With hybrid DFT (HSE06), we obtain for CsMnS3 in P-1 a calculated band gap of 0.00 eV.
With hybrid DFT (HSE06), we obtain for RbSrZnBr5 in C2/c, monoclinic a calculated band gap of 5.08 eV.
With hybrid DFT (HSE06), we obtain for CoZr3Se6 in R-3 a calculated band gap of 0.00 eV.
With hybrid DFT (HSE06), we obtain for CrAsSe in P213 a calculated band gap of 1.50 eV.
Calculations on Ba3NpS6 in R-3c, rhombohedral with hybrid DFT (HSE06) yield a calculated band gap of 1.56 eV.
With hybrid DFT (HSE06), we obtain for KHgI in P4/nmm, tetragonal a calculated band gap of 1.01 eV.
Calculations on K2SrNpCl8 in P2/m, monoclinic with r2SCAN+rVV10 yield a calculated band gap of 1.13 eV.
With hybrid DFT (HSE06), we obtain for platinum disulphide (PtS2) in R-3m, rhombohedral a calculated band gap of 2.07 eV. In experiments on PtS2 (P-3m1), the band gap is 0.7 eV (powder, quoted from Hulliger).